dihafnium sulfide in P6_3/mmc, +2.4% strain along the [11-20] axis, no transverse cell relaxation
functional: DFT-r2SCAN
calculated band-gap energy: 0.00 eV

W5Pb in Cmmm
functional: DFT-HSE06
calculated band-gap energy: 0.00 eV

WHfNbO6 in P1
functional: DFT-HSE06
remark: doubtful
calculated band-gap energy: 0.00 eV

KLiCdO2 in P3m1
functional: DFT-HSE06
calculated band-gap energy: 2.53 eV

LaAuO2 in R-3m, under biaxial strain of +1.5% in the (0001) plane, other dimensions fixed
functional: DFT-r2SCAN
calculated band-gap energy: 2.79 eV

Li2CaMgBr4Cl2 in P1, -1% [010] uniaxial strain
functional: M11
calculated band-gap energy: 10.71 eV

discandium trisulfide in P2_1/m
functional: DFT-PBEsol
calculated band-gap energy: 1.27 eV
experiment: Sc2S3 (Fddd): band gap 2.53 eV (powder, diffuse reflection spectroscopy)

Ba4MnZn3Ge4 in I-42m
functional: DFT-r2SCAN
calculated band-gap energy: 0.00 eV

Ta2NbAsN2 in Amm2
functional: DFT-HSE06
calculated band-gap energy: 0.00 eV

4H-zinc monosulfide
functional: DFT-PBEsol
calculated band-gap energy: 2.13 eV
experiment: band gap 3.85 eV (4H)

InAlSeS in P3m1
functional: TPSSh
calculated band-gap energy: 2.10 eV

Ag2HgI4 in I-42m
functional: DFT-PBEsol
calculated band-gap energy: 1.05 eV
experiment: Ag2HgI4 (I-4): band gap 2.45 eV (nanostructure, diffuse reflectance)